Simulation summary

1. ScRh3 in Pm-3m: r2SCAN meta-GGA (remark: without LO-TO splitting) maximum zone-center phonon frequency (no LO-TO splitting) 239 cm-1
2. hexagonal Sn4GaZnRh6 in P6/mmm, #191, on the lattice of Co6ZnGaSn4: r2SCAN meta-GGA (remark: without LO-TO splitting) maximum zone-center phonon frequency (no LO-TO splitting) 396 cm-1
3. ZnSe in P63mc, on the lattice of ZnS: r2SCAN meta-GGA (remark: without LO-TO splitting) maximum zone-center phonon frequency (no LO-TO splitting) 294 cm-1 [lab value: unstrained ZnSe (zinc blende, F-43m): highest zone-centre phonon 205 cm⁻¹ (powder, 300 K, Raman scattering)]
4. cubic Zn3BeTe4 in P-43m, #215, +3% biaxial strain in the (001) plane, other dimensions held: DFT (PBEsol) (remark: without LO-TO splitting) maximum zone-center phonon frequency (no LO-TO splitting) 389 cm-1
5. orthorhombic BiScO4 in Cmmm, #65: DFT (PBEsol) (remark: without LO-TO splitting) maximum zone-center phonon frequency (no LO-TO splitting) 668 cm-1
6. RaCd2Sb2 in P-3m1, at 2 GPa: r2SCAN meta-GGA (remark: without LO-TO splitting) maximum zone-center phonon frequency (no LO-TO splitting) 143 cm-1
7. cubic Pt3Co in Pm-3m, #221, -1.5% biaxial strain in the (001) plane: DFT (PBEsol) (remark: without LO-TO splitting) maximum zone-center phonon frequency (no LO-TO splitting) 215 cm-1
8. monoclinic Al2Ag2Mg in C2/m, #12, at 3 GPa: DFT (PBEsol) (remark: without LO-TO splitting) maximum zone-center phonon frequency (no LO-TO splitting) 357 cm-1
9. rhombohedral ZnHg2CdS4 in R3m, #160: r2SCAN meta-GGA (remark: without LO-TO splitting) maximum zone-center phonon frequency (no LO-TO splitting) 321 cm-1
10. rhombohedral PbPdF6 in R-3, #148, -2% biaxial strain in the (0001) plane: HSE12s+SOC (remark: doubtful: it relaxed to a cell whose proportions differ from the given one's by over 8%; without LO-TO splitting) maximum zone-center phonon frequency (no LO-TO splitting) 596 cm-1
11. Mg4ZnTe5 in R3m: HSE06 hybrid DFT (remark: without LO-TO splitting) maximum zone-center phonon frequency (no LO-TO splitting) 287 cm-1
12. monoclinic Ag2CO3, +0.75% shear strain between [001] and [010]: DFT (PBEsol) (remark: without LO-TO splitting) maximum zone-center phonon frequency (no LO-TO splitting) 1496 cm-1
13. rhombohedral MgBa4S5 in R-3m, #166, on the lattice of Ba4MgSe5: DFT (PBEsol) (remark: without LO-TO splitting) maximum zone-center phonon frequency (no LO-TO splitting) 259 cm-1
14. monoclinic SnSe2O6 in P21/c, #14: SevenNet-l3i5 (machine-learned potential) (remark: without LO-TO splitting) maximum zone-center phonon frequency (no LO-TO splitting) 829 cm-1
15. triclinic Zn2Cd4Se2Te3S in P1, #1, -1% biaxial strain in the (100) plane: HSE06 hybrid DFT (remark: without LO-TO splitting) maximum zone-center phonon frequency (no LO-TO splitting) 282 cm-1
16. LaH2I in P-3m1: r2SCAN+D3(BJ) (remark: without LO-TO splitting) maximum zone-center phonon frequency (no LO-TO splitting) 1049 cm-1
17. monoclinic BiGaK2O4 in P2/m, #10: vdW-DF3-opt2 (remark: without LO-TO splitting) maximum zone-center phonon frequency (no LO-TO splitting) 484 cm-1
18. tetragonal CuCsC2 in P4/mmm, #123: HSE06 hybrid DFT (remark: without LO-TO splitting) maximum zone-center phonon frequency (no LO-TO splitting) 2030 cm-1 [lab value: CuCsC2 (P42/mmc): highest zone-centre phonon 1945 cm⁻¹ (powder, Raman)]
19. tetragonal La2Pd2PBiO2 in P4mm, #99, at 2.5 GPa: DFT (PBEsol) (remark: without LO-TO splitting) maximum zone-center phonon frequency (no LO-TO splitting) 387 cm-1
20. Ti3Ir2Pt in P4/mmm, -2.4% biaxial strain in the (001) plane: r2SCAN meta-GGA (remark: without LO-TO splitting) maximum zone-center phonon frequency (no LO-TO splitting) 303 cm-1
21. trigonal GaIn2AsSb2 in P3m1, #156: r2SCAN meta-GGA (remark: without LO-TO splitting) maximum zone-center phonon frequency (no LO-TO splitting) 220 cm-1
22. monoclinic In2NiAgAu2 in C2, #5: r2SCAN meta-GGA (remark: without LO-TO splitting) maximum zone-center phonon frequency (no LO-TO splitting) 218 cm-1
23. rhombohedral CrF6 in R-3, #148: rVV10 (remark: without LO-TO splitting) maximum zone-center phonon frequency (no LO-TO splitting) 675 cm-1
24. orthorhombic Al2GaNP2 in Imm2, #44, at 3 GPa: r2SCAN meta-GGA (remark: without LO-TO splitting) maximum zone-center phonon frequency (no LO-TO splitting) 728 cm-1